Calculated properties

We ran MS2 on rhombohedral ordered Mg0.25Cd0.125Zn0.625Se (R3m) (-3% biaxial strain in the (0001) plane) and found that its calculated minimum vertical band gap is 1.256 eV.
We ran DFT (PBE) on cubic ordered Cd0.25Zn0.75Se (P-43m) and found that its calculated minimum vertical band gap is 1.076 eV. Experiment gives Cd0.25Zn0.75Se (alloy, F-43m) a band gap of 2.46 eV (film, 15 K, photoluminescence).